crystal & symmetry & case & method & remark & result & experimental value \\
\hline
NaBiPb2O6 & No. 99 & cell parameters taken from NaBiZr2O6 & mBJ & - & electron band mass 0.23 m₀ & - \\
InB3N4 & P-43m & - & DFT-PBEsol & - & ν_VRH 0.270; empirical-model Hv 22.78 GPa; longitudinal acoustic velocity (polycrystalline average) 9.506 km s⁻¹; isotropic aggregate VS 5.337 km s⁻¹; Debye temperature (elastic) 885.4 K & - \\
PbSnSe2 & No. 166 & - & DFT-PBE & - & average volume per atom 28.9 A^3/atom & - \\
wurtzite AlP & P63mc & - & DFT-PBE & - & minimum optical phonon frequency ω_min at the Γ point (imaginary modes negative) 105.0 cm⁻¹ & - \\
Bi2ScAlO6 & No. 123 & pressure: 8 GPa & TPSS & doubtful & directional harmonic mean hole mass ⟨1/mh*⟩⁻¹ 1.383 m₀ & - \\
NbWTiVO8 & No. 8 & - & DFT-r2SCAN & - & density of states N(E) averaged over approximately EF ± 0.4 eV 0.312 states/eV per atom; spin polarisation in the vicinity of the Fermi level 24.71 %; largest local spin magnetic moment μ_spin 1.367 μ_B & - \\
MnP-type palladium monosilicide & No. 62 & +1.5% (001) biaxial strain & rev-vdW-DF2 & - & density of states N(E) averaged over approximately EF ± 0.2 eV 0.289 states/eV per atom & - \\
TaNb3C4 & No. 65 & - & PBEsol+SOC & - & density of states N(E) averaged over approximately EF ± 0.2 eV 0.351 states/eV per atom & - \\
Zn2GaAl3O8 & No. 8 & -3% [001] uniaxial strain & vdW-DF-C09 & - & electron band mass 0.29 m₀ & - \\
chlorargyrite (silver chloride) & - & +3% biaxial strain parallel to (110), zero out-of-plane strain & DFT-PBE & without LO-TO splitting & highest phonon wavenumber at q = 0 (without LO–TO splitting) 73 cm⁻¹ & unstrained AgCl (Fm-3m): highest zone-centre phonon 119 cm⁻¹ (25 K, far-infrared reflection) \\
Sc4GaN5 & No. 160 & - & DFT-PBEsol & doubtful & electron band mass 0.31 m₀ & - \\
layered lithium nickel oxide & No. 166 & -0.75% (0001) biaxial strain & PW91 & doubtful: the average over energy may be far from the value at the Fermi level itself, and can even change the other way & density of states N(E) averaged over approximately EF ± 0.2 eV 0.602 states/eV per atom & - \\
boron arsenide (BAs) & No. 194 & - & DFT-HSE06 & - & calculated E_gap 0.00 eV & BAs (zincblende, F-43m): band gap 1.82 eV \\
MoVF6Cl2 & No. 225 & - & PET-OMat-S (machine-learned potential) & not the ground state & B0 91 GPa & - \\
Zr2CN & No. 123 & 67% unlike-species pairs, P4/mmm ordering & DFT-PBEsol & doubtful: it includes the strain energy of another functional's geometry & energy difference ΔE with respect to the P4mm ordered configuration -13.16 meV/atom & - \\
Li2CoGeO4 & No. 10 & - & DFT-PBE & doubtful: so small a gap may close between the k-points & calculated E_gap 0.06 eV & - \\